First-principles data

r²SCAN run on S1 Se1 Sn4 Te2 (No. 65), P = 2 GPa finished: volume = 28 Å³/atom
SevenNet-0 (machine-learned potential) run on 9R-BaRuO3, (0001) biaxial strain, ε = -2% finished: volume = 14 Å³/atom; vs observed: unstrained BaRuO3 (R-3m): volume 13.78 Å³/atom (diffraction)
MS1 run on O1 S1 Sr1 (No. 44) finished: volume = 22 Å³/atom
PET-OMAD-S (machine-learned potential) run on Cu1 Ir2 Zr3 (No. 65), -3% [001] uniaxial strain finished: volume = 17 Å³/atom